Computed values

Zn6S2Se3Te (Cm, No. 8), -1.2% [010] uniaxial strain; PBE+D3(BJ); theoretical electronic band gap 1.13 eV
Cd2SbCl (R3m, No. 160); PET-OMat-S (machine-learned potential); volume 35.2 Å³ per atom
antiperovskite Mn3ZnC (Pm-3m), spins ferromagnetic; DFT (PBEsol); density of states within about 0.4 eV of the Fermi energy 0.761 states/eV per atom; spin polarization ratio near the Fermi energy -34.35 %; largest atomic spin magnetic moment 2.093 Bohr magnetons; vs lab value: Mn3ZnC (Pm-3m): ordered moment 1.3 μB (powder, for Mn, 295 K, neutron diffraction)
Na2ZnHfO4 (C2/m, No. 12); DFT (PBEsol); ΔEf -2.29 eV atom⁻¹
HfZr3O8 (Pmm2), +2.4% uniaxial strain along [001]; PET-OMAD-S+D3(BJ) (machine-learned potential); volume 11.0 Å³ per atom
Co2PtNi2 (R-3m, No. 166), biaxial ε∥ = +1.6%, (0001) plane; EAM (force field); strain energy per atom 5.726 meV per atom; avg. in-plane stress (+ = tension) 4.629 GPa
Y3InN4 (Cmmm, No. 65); DFT (PBEsol); polycrystalline shear modulus in the Voigt-Reuss-Hill approximation 105.0 GPa; aggregate Young's modulus Y (VRH) 260.8 GPa; Poisson's ratio (Voigt–Reuss–Hill average) 0.243; polycrystalline longitudinal elastic wave velocity vl 6.877 km s⁻¹; polycrystalline transverse sound velocity 4.008 km s⁻¹
Sn5Te4 (I4/mmm, No. 139); DFT (PBEsol); theoretical electronic band gap 0.00 eV